compound	space group	system	experiment	functional	remark	result
In₆AlGaP₈	Pm	-	-	DFT (r2SCAN)	-	hole effective mass (harmonic mean over directions) 0.211 mₑ
cubic Li₃Bi	-	Sb-on-Bi substitution, 1 out of 8	undoped Li3Bi (Fm-3m): band gap 0.7 eV (thermal gap)	DFT (PBEsol)	-	theoretical widest band gap in the vicinity of the Fermi level 0.380 eV; theoretical energy gap between occupied and unoccupied states 0.380 eV
Ga₂SeS	-	neutral Se antisite on the S site in a sheet, 36 atoms/cell	-	DFT (PBE)	-	vertical distance between the top and bottom atoms 4.929 Å; average outward relaxation of the first-neighbor shell around the defect 0.028 Å; displacement d_max of the most displaced host atom 0.038 Å
B2 MgSc	Pm-3m	(110) surface, 7.6 Å film	-	DFT (PBEsol)	-	surface energy σ 1.17 J m-2
1T-HfSe2	P-3m1	sheet, 3 layers	bulk HfSe2 (1T, P-3m1): smallest direct gap 2.02 eV (reflectivity)	LDA (VWN)	-	theoretical lowest direct band-gap energy E_dir 1.262 eV
Ga₃Al₂P₄As	R3m	(11-20) face, film thickness 3.9 Å	-	r2SCAN+D3(BJ)-ATM	-	EA 3.67 eV
KSbSe2	P2/c	-	-	HSE06@PBE	-	theoretical lowest direct band-gap energy E_dir 1.888 eV
Ti₃WCN	Imm2	(010) face, film thickness 4.3 Å	-	DFT (PBE)	-	average nearest-neighbor distance 2.059 Å; slab thickness between the outermost nuclei 2.539 Å; closest atom–atom distance 2.020 Å
Pd	Fm-3m	(111) surface, 9.0 Å film	Pd (fcc, Fm-3m): mean surface energy 2.1 J/m²	DFT (PBEsol)	-	surface energy σ 1.73 J m-2
BaLaGaO₄	I4mm	(100) face, film thickness 9.9 Å	-	DFT (PBE)	-	EA 2.31 eV
Ti₂GeO₆	C222	-	-	DFT (PBE)	-	frequency of the highest optical mode at Γ in the computed cell 968.3 cm^-1
W₃MoO₁₂	P4mm	Ta-on-W substitution (site 2 of 3), 1 out of 6	-	DFT (r2SCAN)	-	theoretical widest band gap in the vicinity of the Fermi level 0.493 eV; theoretical energy gap between occupied and unoccupied states 0.000 eV
Ag	Fm-3m	(001) face, film thickness 4.1 Å	work function 4.64 eV (fcc, single crystal, (001) face)	DFT (r2SCAN)	-	WF 4.39 eV
VTaO₄	Cmmm	(100) face, film thickness 6.6 Å	-	DFT (PBEsol)	-	WF 4.50 eV
BiGaO₃	R3c	N-on-O substitution, with 16.7% nitrogen	-	r2SCANh	-	theoretical widest band gap in the vicinity of the Fermi level 2.030 eV; theoretical energy gap between occupied and unoccupied states 1.260 eV; total magnetization of the cell 1 μB; largest atomic spin magnetic moment 0.516 μB
Si₃As₂P	-	2D sheet	-	PET-OMAD-S (machine-learned potential)	-	alloy formation energy referenced to the corresponding SiP and SiAs sheets 5.217 meV atom⁻¹
Sr₄Te₃Se	Pm-3m	-	-	DFT (PBEsol)	-	E_form -1.79 eV atom⁻¹
SnSi₇	R3	Sb-on-Sn substitution, 1 out of 4	-	PET-OMat-S (machine-learned potential)	-	energy of substitution 0.13 eV
ZnSiN₂	R3m	neutral missing N atom (next to 1 Si), 28 atoms/cell	-	HSE06@PBE	-	theoretical widest band gap in the vicinity of the Fermi level 1.669 eV; theoretical energy gap between occupied and unoccupied states 0.788 eV; total magnetization of the cell 1 μB; largest atomic spin magnetic moment 0.142 μB
AlN	F-43m	(110) surface, 4.6 Å film	AlN (P63mc): ionisation energy 9.5 eV (air-exposed epitaxial film, unchanged after sputter and anneal, synchrotron ARUPS)	HSE06@PBE	-	VBM depth below vacuum 6.10 eV
InAl₂Sb₃	P3m1	-	-	PBE0@PBE	-	theoretical lowest direct band-gap energy E_dir 1.733 eV
InGaSe₂	R3m	2D sheet, 1-layer	-	PET-OMAD-S+D3(BJ) (machine-learned potential)	-	cleavage energy 0.49 J m-2
δ-Ni₂Si	-	(001) face, film thickness 10.5 Å	-	DFT (PBEsol)	-	surface energy σ 2.33 J m-2
InGaSb₂	P3m1	(11-20) face, film thickness 6.7 Å	-	DFT (PBE)	doubtful: it includes the strain energy of another functional's geometry	surface energy σ 0.35 J m-2